Computed values

As measured, W (Im-3m) has a volume of 15.85 Å³/atom (298 K, diffraction). We ran DFT-r2SCAN on face-centered cubic W and found that its V/N is 16.2 Å^3/atom.

When tetragonal GePt2SiTi2 (P-4m2) is calculated with DFT-PBEsol, the orientationally averaged effective hole mass (harmonic average) is 0.698 m_e, the G_Hill is 69.18 GPa, the polycrystalline Young's modulus (Hill) is 183.3 GPa, the C11 is 280.5 GPa and the C12 is 98.86 GPa.

We ran TPSS on rhombohedral AlLaO3 (remark: doubtful) and found that its orientationally averaged effective hole mass (harmonic average) is 1.609 m_e.

We ran PET-OMat-S (machine-learned potential) on orthorhombic Ca2Cl5Hf2Sn (Immm) and found that its minimum optical phonon frequency ω_min at the Γ point (imaginary modes negative) is 44.81 1/cm.